First-principles data

At the r2SCAN+D3(BJ) level, rhombohedral AgSb₂S₄ in R-3m shows an atomic volume of 21.9 Å^3/atom.
At the PBEsol level, tetragonal Sr₂Pt₄Ga₃Al in P-4m2 (+1% uniaxial strain parallel to [001]) shows an atomic volume of 19.2 Å^3/atom.
According to r²SCAN, tetragonal LuGa₂Al₂ in I4/mmm (-1% (001) biaxial strain) has an atomic volume of 18.1 Å^3/atom.
In experiments on unstrained Mn4Si7 (P-4c2), the volume is 12.12 Å³/atom (diffraction). According to PET-OMAD-S (machine-learned potential), tetragonal Mn₄Si₇ in P-4c2 (-0.8% uniaxial strain parallel to [001]) has an atomic volume of 11.6 Å^3/atom.
According to rVV10, SbS3 in Cmcm has an atomic volume of 23.3 Å^3/atom.
When unstrained LuAuSi (P-6m2) is measured, the volume is 18.79 Å³/atom (diffraction). According to PET-OMat-S (machine-learned potential), hexagonal LuAuSi in P-6m2 (+2.25% uniaxial strain parallel to [0001]) has an atomic volume of 19.5 Å^3/atom.
At the PET-MAD-S 1.6 (machine-learned potential) level, orthorhombic Hf₃Co₆B₃Si₂Ge in Fmm2 shows an atomic volume of 11.7 Å^3/atom.
At the r2SCAN+D3(BJ) level, trigonal Zr₄S₂Se₅Te in P3m1 (-1.5% (0001) biaxial strain) shows an atomic volume of 24.8 Å^3/atom.